DFT results

Ga2Si2O7 (space group Fd-3m)
functional: DFT-r2SCAN
cell volume per atom: 8.6 A^3/atom

Heusler NbNi2Ga (space group Fm-3m)
functional: DFT (LDA)
cell volume per atom: 12.5 A^3/atom

LaCu2Al3 (space group P6/mmm)
functional: MACE-MPA-0 (machine-learned potential)
cell volume per atom: 17.9 A^3/atom

InSnCrF6 (space group P3)
functional: rVV10
cell volume per atom: 16.0 A^3/atom

Cd3SnS4 (space group I-42m)
functional: PET-OMat-S (machine-learned potential)
cell volume per atom: 28.1 A^3/atom

Ni4Sn5Ge3 (space group P-43m), +0.8% uniaxial strain along [001]
functional: DFT (LDA)
cell volume per atom: 17.6 A^3/atom

In2GaAsP2 (space group I-4m2)
functional: DFT-r2SCAN
cell volume per atom: 24.7 A^3/atom

infinite-layer SrCuO2 (space group P4/mmm), +3.6% uniaxial strain along [110]
functional: DFT-r2SCAN
cell volume per atom: 13.4 A^3/atom

TiTa3N4 (space group P-6m2)
functional: DFT-r2SCAN
cell volume per atom: 10.5 A^3/atom

CsAlSeS (space group Ama2), +0.5% strain applied along the [001] axis
functional: DFT-PBEsol
cell volume per atom: 35.1 A^3/atom

BaPO3 (space group C2/m)
functional: DFT-PBEsol
remark: doubtful: it relaxed to a cell whose proportions differ from the given one's by over 8%
cell volume per atom: 12.9 A^3/atom

AgGeP (space group R3m)
functional: DFT-HSE06
cell volume per atom: 22.4 A^3/atom

WIrRh2 (space group Cmcm)
functional: optB86b-vdW
cell volume per atom: 14.3 A^3/atom

MgSnTe2 (space group R-3m), external pressure of 0.5 GPa
functional: HSE12s
cell volume per atom: 28.9 A^3/atom

Mg7ZnSi4 (space group P-43m)
functional: DFT-r2SCAN
cell volume per atom: 20.6 A^3/atom

HfIn2Zn (space group I-4m2)
functional: PET-OMat-S (machine-learned potential)
cell volume per atom: 20.8 A^3/atom

KLi3AgNBr2 (space group R3m)
functional: DFT-PBEsol
cell volume per atom: 19.5 A^3/atom

Pd4Ni (space group Fmmm)
functional: DFT-PBEsol
cell volume per atom: 13.8 A^3/atom

sulfur(VI) oxide (space group Pnma)
functional: MACE-MPA-0 (machine-learned potential)
remark: doubtful: it relaxed to a cell whose proportions differ from the given one's by over 8%
cell volume per atom: 12.2 A^3/atom
measured: SO3 (Pna21): volume 14.49 Å³/atom (diffraction)

Ba3Mg3Sb2AsH3 (space group R3)
functional: DFT-r2SCAN
cell volume per atom: 24.8 A^3/atom

ε-indium(II) selenide, -3% strain applied along the [0001] axis
functional: rev-vdW-DF2
cell volume per atom: 29.4 A^3/atom

CoCuGa2 (space group I-4m2)
functional: SCAN+rVV10
cell volume per atom: 12.1 A^3/atom

MgGeAs2O8 (space group C2/m)
functional: MACE-MPA-0 (machine-learned potential)
cell volume per atom: 12.0 A^3/atom

wurtzite cadmium(II) selenide (space group P6_3mc), (11-20)-plane biaxial strain: -0.8%
functional: DFT-PBEsol
cell volume per atom: 28.1 A^3/atom
measured: unstrained CdSe (P63mc): volume 28.05 Å³/atom (diffraction)

Zn2Hg4Se5Te (space group P3m1), +1% biaxial strain in the (10-10) plane
functional: Stillinger-Weber (force field)
cell volume per atom: 27.3 A^3/atom

Cd2Mg2STeSe2 (space group Amm2)
functional: DFT-r2SCAN
cell volume per atom: 28.2 A^3/atom

BeHg4Se5 (space group I-4), (001)-plane biaxial strain: -1%
functional: DFT-r2SCAN
cell volume per atom: 26.2 A^3/atom

Zn2F3I (space group Cm)
functional: optB88-vdW+U
cell volume per atom: 21.3 A^3/atom

beta-Ge3N4 (space group P63/m), -2% biaxial strain in the (10-10) plane
functional: PET-OMat-S (machine-learned potential)
cell volume per atom: 12.4 A^3/atom

Au2GeS3 (space group Cc)
functional: vdW-DF3-opt1
cell volume per atom: 21.7 A^3/atom

Ca4TeSBr2 (space group P2/m)
functional: DFT-r2SCAN
cell volume per atom: 27.3 A^3/atom

Cd4BrCl7 (space group Pm)
functional: PET-OMAD-S+D3(BJ) (machine-learned potential)
cell volume per atom: 23.8 A^3/atom